Computed values

InGa3N2As2 (space group Amm2, orthorhombic)
functional: PET-OMat-S (machine-learned potential)
formation energy: -0.05 eV atom⁻¹

GaBN2 (space group P3m1, trigonal)
functional: PET-OMat-S (machine-learned potential)
cell volume per atom: 8.8 Å³/atom

Hf3Si3N8 (space group R-3m, rhombohedral)
functional: GGA-PBE
cell volume per atom: 11.0 Å³/atom

Pd4GeSi3 (space group R3, rhombohedral)
functional: GGA-PBEsol
formation energy: -0.44 eV atom⁻¹

PbZrO3 (space group Amm2, orthorhombic), -2.4% uniaxial deformation along [100]
functional: PET-OMAD-S+D3(BJ) (machine-learned potential)
energy relative to the unstrained structure: 5.241 meV per atom
uniaxial stress (+ tensile, − compressive): -4.867 GPa

PtTe (space group R-3m, rhombohedral)
functional: r2SCAN+rVV10
cell volume per atom: 23.1 Å³/atom
experimental value: volume 22.65 Å³/atom (diffraction)

KYSn2O6 (space group Fm-3m)
functional: LDA
me*: 0.19 m_0

RuIrCo2 (space group C2/m, monoclinic), -1.6% uniaxial deformation along [010]
functional: GGA-PBEsol
calculated band-gap energy: 0.00 eV

TaNb3As2P2 (space group Pmm2, orthorhombic)
functional: PET-OMat-S (machine-learned potential)
bulk modulus: 175 GPa

CsPbSnBr5 (space group Fmmm, orthorhombic)
functional: r²SCAN
remark: doubtful: it includes the strain energy of another functional's geometry
formation energy: -1.37 eV atom⁻¹

Fe3Al (space group Fm-3m, cubic)
functional: GGA-PBEsol
N(E) within ~0.2 eV of EF: 0.913 states/eV per atom
⟨vF⟩: 2.609 10⁵ m/s
spin polarisation near the Fermi level: -49.79 %
maximum atom-resolved spin moment: 2.397 Bohr magnetons
experimental value: ordered moment 2.14 μB (D03, for Fe, the other Fe site, not Fe1)

KZnAs (space group P6_3/mmc, hexagonal)
functional: LDA
formation energy: -0.46 eV atom⁻¹

AlGaAs2 (space group Pmc2_1, orthorhombic)
functional: GGA-PBEsol
cell volume per atom: 23.0 Å³/atom

Fe3Si (space group Fm-3m)
functional: revPBE
N(E) within ~0.2 eV of EF: 0.797 states/eV per atom
⟨vF⟩: 2.301 10⁵ m/s
spin polarisation near the Fermi level: 5.25 %
maximum atom-resolved spin moment: 2.478 Bohr magnetons
experimental value: ordered moment 2.15 μB (Cu2MnAl type, for Fe, Fe II site)

Tl2Ga2SSe3 (space group P3m1, trigonal)
functional: PBE+D3(BJ)
remark: without LO-TO splitting
highest-frequency Γ mode without LO–TO splitting: 258 1/cm

CdPbO2 (space group P4mm, tetragonal)
functional: MACE-MPA-0+D3(BJ) (machine-learned potential)
min. optical phonon freq. at Γ (imag. as negative): 85.72 1/cm

rock-salt LiCl (space group Fm-3m, cubic), biaxial ε∥ = -2%, (001) plane
functional: r2SCAN+D3(BJ)
cell volume per atom: 15.5 Å³/atom
experimental value: unstrained LiCl (Fm-3m): volume 17.00 Å³/atom (diffraction)

Ge4SSe3 (space group P-1, triclinic)
functional: r2SCAN+rVV10
me*: 0.25 m_0

Ni5Au3 (space group I4/mmm, tetragonal), biaxial ε∥ = -3%, (110) plane
functional: EAM (force field)
cell volume per atom: 13.0 Å³/atom

HfZrSi2O8 (space group I-4m2, tetragonal), -1.2% uniaxial deformation along [100]
functional: GGA-PBEsol
energy relative to the unstrained structure: 1.919 meV per atom
uniaxial stress (+ tensile, − compressive): -4.784 GPa

KAlF4 (space group I-4m2, tetragonal), sheared by +1.5% between the [100] and [001] axes
functional: r2SCAN+D4
mean electronic dielectric constant ε∞: 1.770

AlB7As8 (space group Pmm2, orthorhombic)
functional: GFN1-xTB (tight binding)
remark: doubtful: it relaxed to a cell whose proportions differ from the given one's by over 8%
calculated band-gap energy: 0.00 eV

PbTiO2S (space group Amm2)
functional: GGA-PBE
cell volume per atom: 16.4 Å³/atom

CaHgGeSe3 (space group P-6)
functional: MACE-MPA-0 (machine-learned potential)
remark: without LO-TO splitting
highest-frequency Γ mode without LO–TO splitting: 272 1/cm

Bi2RuFeO6 (space group P4/mmm, tetragonal), at 8 GPa
functional: GGA-PBE
cell volume per atom: 11.7 Å³/atom

CrAsS4, isolated sheet, biaxial in-plane strain ε = +1.5%
functional: SCAN
remark: not the ground state
maximum atom-resolved spin moment: 2.925 Bohr magnetons

MoZrS4, sheet
functional: MACE-MPA-0 (machine-learned potential)
formation energy: -1.02 eV atom⁻¹

Ca2Mg2OF6 (space group Pmmn, orthorhombic)
functional: GGA-PBEsol
me*: 0.51 m_0

Ca5V3O12 (space group P-1, triclinic)
functional: PBE+U
formation energy: -2.94 eV atom⁻¹

Ru2PdNiSi2 (space group P-6m2, hexagonal)
functional: MACE-MPA-0 (machine-learned potential)
Voigt–Reuss–Hill shear modulus: 39.34 GPa
VRH Young's modulus: 112.2 GPa
second-order elastic constant C11: 320.9 GPa
second-order elastic constant C12: 295.7 GPa
second-order elastic constant C13: 188.8 GPa
second-order elastic constant C33: 330.0 GPa

MoWO4 (space group P-6m2, hexagonal)
functional: HSE06@PBE
calculated smallest valence-to-conduction band gap at the same k-point: 2.053 eV

Sc2Se2Te, isolated sheet, biaxial in-plane strain ε = +0.75%
functional: HSE03
calculated band-gap energy: 1.16 eV